{"formula": "tetragonal Ba2TiSnO6", "sg": "P4/mmm, no. 123", "xc": "r2SCAN", "remark": "doubtful", "electron effective mass [m_0]": 0.73}
{"formula": "TiHf3O8", "sg": "Cmmm", "xc": "RPBE", "theoretical VBM–CBM gap [eV]": 2.5}
{"formula": "Pb2SnTiO6", "sg": "P4/mmm", "xc": "PBEsol", "theoretical Eg (direct) [eV]": 1.777}
{"formula": "B20 CoSi", "sg": "P213, no. 198", "case": "shear strain of +3% between the [001] and [110] directions", "xc": "MACE-MPA-0+D3(BJ) (machine-learned potential)", "E_strain [meV atom⁻¹]": 4.357, "τ [GPa]": 4.437}
{"formula": "hexagonal Mo3InSe3", "sg": "P63/m, no. 176", "case": "(0001) in-plane biaxial strain of -3%", "lab value": "unstrained Mo3InSe3 (P63/m): band gap = 0 eV (a metal, no gap)", "xc": "revPBE", "theoretical VBM–CBM gap [eV]": 0.0}
{"formula": "willemite-II Si3N4", "lab value": "Si3N4 (c (cubic), Fd-3m): band gap = 4.8 eV", "xc": "GLLB-SC", "theoretical Eg (direct) [eV]": 7.024}
{"formula": "monoclinic Au7Cu3", "sg": "C2, no. 5", "xc": "LDA (VWN)", "density of states N(E) averaged over approximately EF ± 0.2 eV [states/eV per atom]": 0.322}
{"formula": "hexagonal MgS", "sg": "P63mc, no. 186", "xc": "HSE06@PBE", "theoretical Eg (direct) [eV]": 4.644}